DFT results

According to PBE+D3(BJ), ordered GaSe0.5S0.5 (P-6m2) has an atomic volume of 23.2 A^3/atom.
At the DFT (PBEsol) level, Lu1 P2 Pt4 (P42/mnm) shows an atomic volume of 15.8 A^3/atom.
According to DFT (PBE), Al (Fm-3m) has an atomic volume of 16.5 A^3/atom. As measured, it has a volume of 16.41 Å³/atom (diffraction).
According to DFT (LDA), hcp Mg (P63/mmc) has an atomic volume of 21.6 A^3/atom. As measured, Mg (P63/mmc) has a volume of 23.79 Å³/atom (diffraction).
At the MEAM (force field) level, hcp Co (P63/mmc) (biaxially strained by -2% in the (0001) plane) shows an atomic volume of 10.8 A^3/atom. When unstrained Co (P63/mmc) is measured, the volume is 11.07 Å³/atom (diffraction).
At the DFT (PBEsol) level, HfSi2N4 (Pm) shows an atomic volume of 12.2 A^3/atom.
According to rev-vdW-DF2, Ge4SSe3 (Cc) has an atomic volume of 22.8 A^3/atom.
According to bond-order (force field), CdZnTe2 (P3m1) (-2% uniaxial strain along [11-20]) has an atomic volume of 30.4 A^3/atom.
At the PET-MAD-S 1.6 (machine-learned potential) level, Zr3Nb3C2N4 (P4mm) (-1.5% biaxial strain in the (001) plane) shows an atomic volume of 11.5 A^3/atom.
At the DFT (PBE) level, Mn3 P1 Sn1 (R-3m) shows an atomic volume of 16.7 A^3/atom.
According to DFT (PBEsol), hcp Tm (P63/mmc) (ε_[11-20] = -3%, uniaxial) has an atomic volume of 30.5 A^3/atom. Experiment gives unstrained Tm (P63/mmc) a volume of 30.10 Å³/atom (diffraction).
According to DFT (PBEsol), Au2CuSn3 (R-3c) has an atomic volume of 21.2 A^3/atom.
According to DFT (LDA), Cd1 O2 Sn1 (P4/nmm) has an atomic volume of 16.1 A^3/atom.
According to DFT (PBE), Cu5 Mn4 Si4 Sm1 (I4/mcm) has an atomic volume of 13.6 A^3/atom.
According to DFT (PBE), LaGa2 (P6/mmm) has an atomic volume of 24.3 A^3/atom. In experiments on it, the volume is 23.71 Å³/atom (diffraction).
At the DFT (PBE) level, Nb1 O8 Ti3 (C222) (biaxially strained by +0.5% in the (001) plane) shows an atomic volume of 12.2 A^3/atom.
At the r²SCAN+rVV10 level, Ga2 Ge2 Te5 (P-3m1) (biaxially strained by -1.2% in the (0001) plane) shows an atomic volume of 26.5 A^3/atom.
At the PET-MAD-S 1.6 (machine-learned potential) level, Rb2PbMgBr6 (P4/mmm) (at 1.5 GPa) shows an atomic volume of 34.3 A^3/atom.
According to SevenNet-l3i5 (machine-learned potential), As1 Ga1 Pd5 (P4/mmm) (ε_[110] = +1%, uniaxial) has an atomic volume of 16.0 A^3/atom.
According to DFT (PBEsol), Al4 Ta1 Ti1 (Imma) (biaxially strained by +2.4% in the (100) plane) has an atomic volume of 16.2 A^3/atom.
At the DFT (PBEsol) level, Al2 Ni1 Pt1 (P21) (biaxially strained by +0.8% in the (010) plane) shows an atomic volume of 13.4 A^3/atom.
According to DFT (PBEsol), N7 Nb5 Ta2 (C2/m) has an atomic volume of 10.5 A^3/atom.
According to vdW-DF, Al1 Nb1 O4 (P-4m2) has an atomic volume of 10.4 A^3/atom.
At the DFT (PBE) level, LiAg3Cl2Br2 (P4mm) (+1% uniaxial strain along [100]) shows an atomic volume of 23.0 A^3/atom.
According to DFT (PBEsol), La1 Pt1 (Cmcm) has an atomic volume of 24.3 A^3/atom.
According to DFT (PBEsol), GaAl2BAs4 (Pmm2) has an atomic volume of 20.4 A^3/atom.
According to DFT (PBEsol), B2 Co1 Ni1 (P21/m) has an atomic volume of 7.7 A^3/atom.
At the GFN1-xTB (tight binding) level, ordered InP0.8As0.2 (R3m) (biaxially strained by +3% in the (0001) plane) shows an atomic volume of 27.8 A^3/atom.
At the PET-OMat-S (machine-learned potential) level, CsCl-type RuAl (at a pressure of 2 GPa) shows an atomic volume of 13.4 A^3/atom. Experimentally, RuAl (Pm-3m) at ambient pressure has a volume of 13.39 Å³/atom (diffraction).
According to DFT (PBE), C1 Co3 Fe3 Ga2 (P4mm) (biaxially strained by -1% in the (001) plane) has an atomic volume of 11.2 A^3/atom.
At the DFT (PBEsol) level, C3 Si3 Sn1 Ta1 (P3m1) shows an atomic volume of 13.7 A^3/atom.
At the rSCAN level, Ge1 Nb1 Si5 W2 (I4mm) shows an atomic volume of 14.1 A^3/atom.